Simulation summary

When Tl2Mn2O7 (Fd-3m) is measured, the optical gap is 1.6 eV (polycrystal, 295 K, interband onset of optical conductivity). Within r2SCAN+U, pyrochlore Tl₂Mn₂O₇ is found to have a calculated Eg of 0.2 eV.
Measurements on V2O5 (Pmmn) find a band gap of 2.34 eV. orthorhombic V₂O₅ (Pmmn) was studied in hybrid DFT (HSE06), where its calculated Eg equals 3.3 eV.
Experiment gives Cs1 Sb1 (P212121) a band gap of 0.8 eV. Cs1 Sb1 (P2₁2₁2₁) was studied in r2SCAN+rVV10, where its calculated Eg equals 0.8 eV.
Within r2SCAN+rVV10, Br2 O1 W1 (C2/m) is found to have a calculated Eg of 0.0 eV.
Cs1 F3 O2 W1 (Ima2) was studied in hybrid DFT (HSE06), where its calculated Eg equals 5.9 eV.
Within hybrid DFT (HSE06), Ce1 Ge1 O4 (I4₁/amd) is found to have a calculated Eg of 3.3 eV.
N2 Sc1 Ti1 (R-3m) was studied in DFT-PBEsol, where its calculated Eg equals 0.0 eV.
Cd2 K2 O7 Si2 (P-31m) was studied in hybrid DFT (HSE06), where its calculated Eg equals 4.4 eV.
Within hybrid DFT (HSE06), Bi3 In1 S6 (R3m) is found to have a calculated Eg of 1.5 eV.
ZrBrCl (P-3m1) was studied in hybrid DFT (HSE06), where its calculated Eg equals 1.0 eV.
Ga2 Pd1 Se4 (I4/m) was studied in DD-r2SCANH with spin-orbit coupling, where its calculated Eg equals 2.1 eV.
Mg2 N3 Ta1 (Cmc2₁) was studied in hybrid DFT (HSE06), where its calculated Eg equals 4.2 eV.
Experiment gives Ge1 O3 Sr1 (Pm-3m) a band gap of 2.7 eV (cubic perovskite). Ge1 O3 Sr1 (Pm-3m) was studied in hybrid DFT (HSE06), where its calculated Eg equals 2.0 eV.
Au1 Cl3 Cs1 (I4/mcm) (NSP calculation) was studied in r2SCAN+rVV10, where its calculated Eg equals 0.0 eV.
I1 P1 Zr1 (C2/m) was studied in hybrid DFT (HSE06), where its calculated Eg equals 0.0 eV.
BeHCO (P-3m1) was studied in hybrid DFT (HSE06), where its calculated Eg equals 5.3 eV.
Experiment gives Na1 Sb1 Te2 (alloy, Fm-3m) a band gap of 0.47 eV. Within hybrid DFT (HSE06), Na1 Sb1 Te2 (R-3m) is found to have a calculated Eg of 1.1 eV.
Within r2SCAN+rVV10, Ba6 Ge1 O18 Ti5 (Amm2) is found to have a calculated Eg of 2.3 eV.
Au1 K1 Se1 (Cmcm) was studied in hybrid DFT (HSE06), where its calculated Eg equals 2.8 eV.
LiAlF4 (Cmc21) was studied in DFT (r2SCAN), where its calculated Eg equals 8.3 eV.
As1 I2 Sb1 Te2 (P3m1) was studied in hybrid DFT (HSE06), where its calculated Eg equals 1.1 eV.
Ba2 H3 I1 O6 (P31m) was studied in DD-r2SCANH with spin-orbit coupling, where its calculated Eg equals 6.2 eV.
Within DFT (r2SCAN), C1 Tl1 Y2 (P6₃/mmc) is found to have a calculated Eg of 0.0 eV.
Na5Sb2H (Amm2) was studied in DFT-PBEsol, where its calculated Eg equals 0.6 eV.